Computed values

Ba2 O6 Ti1 Zr1 (P4/mmm, #123), +2.4% (001) biaxial strain; r²SCAN+SOC; atomic volume 14.3 A^3/atom
In2 N5 Sc2 Y1 (R-3m, #166), 25% unlike-species pairs, R-3m ordering; PET-OMat-S (machine-learned potential); atomic volume 12.7 A^3/atom
P1 Ta1 (P-6m2, #187); PBE; atomic volume 15.8 A^3/atom
Cd1 F1 Hg1 P1 (P-6m2, #187); PBE+D3; atomic volume 21.8 A^3/atom
rock-salt ZrN (Fm-3m, #225), +1.5% (001) biaxial strain; vdW-DF2; atomic volume 13.2 A^3/atom [experimental value: unstrained ZrN (Fm-3m): volume 11.99 Å³/atom (diffraction)]
SnP (F-43m); PET-MAD-S 1.6 (machine-learned potential); atomic volume 29.7 A^3/atom
Cd5 S4 Se1 (R3m, #160); PBEsol; atomic volume 25.5 A^3/atom
CuPt-ordered GaAlAs2 (R3m, #160); PBE; atomic volume 23.7 A^3/atom